Computed values

## tetragonal Zr$_4$Nb$_4$C$_3$N$_5$ [P4mm]
r²SCAN results
E$_f$: -1.35 eV/atom

## tetragonal Ag$_2$MgGeTe$_4$ [I-4]
HSE06 results
E$_f$: -0.38 eV/atom

## tetragonal ErCl$_3$ [P4$_2$/mnm]
r2SCAN+rVV10 results
E$_f$: -2.68 eV/atom
experiment: ErCl3 (C2/m): formation enthalpy = -2.588 eV/atom (298 K)

## BiSbTe2Se [R3m]
r2SCAN+rVV10 results
E$_f$: -0.24 eV/atom

## orthorhombic ScGaN$_2$ [Pmc2$_1$]
r²SCAN results
E$_f$: -1.22 eV/atom

## orthorhombic V$_2$BN [Cmcm]
r²SCAN results
E$_f$: -1.09 eV/atom

## Ta2N [P42/mnm]
r²SCAN results
E$_f$: -0.88 eV/atom
experiment: Ta2N (phase not stated): formation enthalpy = -270.9 kJ/mol (298 K)

## tetragonal Mn$_5$Fe$_4$Ge$_2$Se$_5$ [I4/mmm]
r²SCAN results
E$_f$: -0.51 eV/atom

## orthorhombic Fe$_2$Co [Cmcm]
r²SCAN results
E$_f$: -0.17 eV/atom

## rhombohedral SiSF$_8$ [R3m]
r2SCAN+rVV10 results
E$_f$: -2.54 eV/atom

## orthorhombic La$_2$ThSi$_6$CN$_{10}$ [Cmm2]
r²SCAN results
E$_f$: -1.40 eV/atom

## rhombohedral MgBeTeS [R3m]
r2SCAN+rVV10 results
E$_f$: -1.05 eV/atom

## π-SnSe [P213]
r²SCAN results
E$_f$: -0.43 eV/atom
experiment: SnSe (Pnma): formation enthalpy = -89.96 kJ/mol

## trigonal Cd$_2$AsI [P3m1]
r2SCAN+rVV10 results
E$_f$: -0.29 eV/atom

## tetragonal BaPbTi$_2$O$_6$ [P4mm]
r2SCANh results
E$_f$: -2.98 eV/atom

## tetragonal ZnPdO$_2$ [P4$_2$/mmc]
r²SCAN results
E$_f$: -1.05 eV/atom

## trigonal MgSn$_2$Te$_3$ [P-3m1]
r2SCAN+rVV10 results
E$_f$: -0.49 eV/atom

## monoclinic CuTe$_5$ [C2/m]
rev-vdW-DF2 results
E$_f$: 0.02 eV/atom

## orthorhombic SbCl$_2$F [Pnma]
HSE06+D3 results
E$_f$: -1.42 eV/atom

## SrMg3Zn2 [P6/mmm]
r²SCAN results
E$_f$: -0.13 eV/atom

## orthorhombic RuBe$_2$Al$_4$ [Cmmm]
PBEsol results
E$_f$: -0.26 eV/atom

## rhombohedral MgCo$_2$MnO$_6$ [R3]
r2SCAN+U results
E$_f$: -1.75 eV/atom

## cubic Zn$_4$Se$_3$S [P-43m]
r2SCANh results
E$_f$: -0.93 eV/atom

## Li3ScTiV3Co5Ge5 [Cm]
r2SCAN+rVV10 results
E$_f$: -0.42 eV/atom